PBE predicts that Ti5CoSb3 [P63/mcm] has a net magnetic moment μ of 0.00 μB/atom.
PBE predicts that K₆IrCrF₁₂ [R3̄m, no. 166] has a net magnetic moment μ of 0.15 μB/atom.
PBEsol predicts that AlB2-type CrB₂ has a net magnetic moment μ of 0.19 μB/atom.
PBE gives ordered W₀.₅Mo₀.₅Co₃ [P6̄m2, no. 187] (+1.6% equibiaxial strain in (112̄0)) a net magnetic moment μ of 0.24 μB/atom.
r2SCAN gives RbMnHfF7 [Cmcm] a net magnetic moment μ of 0.50 μB/atom.
r2SCAN gives MgAg₂CrF₇ [Imma, no. 74] a net magnetic moment μ of 0.27 μB/atom.
LDA predicts that Hf₂NbVO₈ [Cmm2, no. 35] (-3% strain applied along the [100] axis) has a net magnetic moment μ of 0.17 μB/atom.
PBE gives CrNbVN₃ [P6̄, no. 174] a net magnetic moment μ of 0.22 μB/atom.
PBE+D3(BJ) gives VSSe [P3m1, no. 156] (-2% equibiaxial strain in (0001)) a net magnetic moment μ of 0.25 μB/atom.
PBE gives V₂Te₃ [R3̄, no. 148] (lattice fixed to that of Cr₂Te₃) a net magnetic moment μ of 0.81 μB/atom.
r2SCAN+rVV10 gives Cr₂O₃ [R3̄c, no. 167] (+1% equibiaxial strain in (101̄0)) a net magnetic moment μ of 0.00 μB/atom.
optB86b-vdW predicts that VWSe₂Te₂ [P3m1, no. 156] has a net magnetic moment μ of 0.14 μB/atom.
r2SCAN+rVV10 predicts that MnZn₂S₃ [I4̄m2, no. 119] has a net magnetic moment μ of 0.00 μB/atom.
WC gives CoF₂ [P4₂/mnm, no. 136] a net magnetic moment μ of 0.00 μB/atom.
PBEsol predicts that hexagonal Sm₂O₃ [P3̄m1, no. 164] has a net magnetic moment μ of 2.00 μB/atom.
Experimentally, BaLaMn2O6 (A-site ordered perovskite, tetragonal, P4/mmm) has a saturation moment per atom of 0.6 μB (in 5 T field, magnetization). PBE gives BaLaMn₂O₆ [P4/mmm, no. 123] (AFM stacking of FM (001) layers) a net magnetic moment μ of 0.00 μB/atom.
When Co2MnGa (Fm-3m) is measured, the saturation moment per atom is 1.012 μB (L21 full Heusler (Cu2MnAl type), magnetometry). WC gives L21 Co₂MnGa a net magnetic moment μ of 1.02 μB/atom.
PBE gives Fe2SiO4 [I-42m] (on the lattice of Cu2SiO4) a net magnetic moment μ of 1.14 μB/atom.
PBE predicts that MnCoOS [Cm, no. 8] has a net magnetic moment μ of 0.00 μB/atom.
revPBE predicts that MnFe₂Pt₂Ni₇ [Pmmm, no. 47] has a net magnetic moment μ of 1.22 μB/atom.
When FeCu (alloy, Fm-3m) is measured, the saturation moment per atom is 1.162 μB (0 K, saturation magnetization). PBEsol predicts that FeCu [P4/mmm] has a net magnetic moment μ of 1.22 μB/atom.
PBE predicts that VOTe [Cmmm, no. 65] has a net magnetic moment μ of 0.47 μB/atom.
PBE gives Ti₃VO₈ [C2/m, no. 12] (sheared by +1.8% between the [010] and [100] axes) a net magnetic moment μ of 0.08 μB/atom.
PBE gives a sheet of CuClBr a net magnetic moment μ of 0.31 μB/atom.
PW91 gives CrFeRh4Ge2 [R-3m] a net magnetic moment μ of 0.96 μB/atom.
PBE+U gives RbK2NiF6 [I4/m] a net magnetic moment μ of 0.30 μB/atom.
LDA gives O3-type NaVS₂ (remark: not the ground state) a net magnetic moment μ of 0.49 μB/atom.
PBE predicts that a sheet of SnGeRhVTe6 has a net magnetic moment μ of 0.20 μB/atom.
PBE predicts that NaLaFeTaO6 [F-43m] has a net magnetic moment μ of 0.10 μB/atom.
PBE gives BiVN2F2 [Cmmm] (+4.5% shear strain between [001] and [100]) a net magnetic moment μ of 0.19 μB/atom.
r2SCAN gives ordered Zr₀.₅Ti₀.₅Cl₃ [P3̄1m, no. 162] a net magnetic moment μ of 0.07 μB/atom.
revTPSS gives perovskite CdVO3 [Pnma] a net magnetic moment μ of 0.20 μB/atom.